DFT results

Bi₂Se₃ (bismuth triselenide) (space group R3̄c, no. 167) / DFT (r2SCAN) / volume: 31.5 Å³ per atom; vs measured: Bi2Se3 (R-3m): volume 28.38 Å³/atom (diffraction)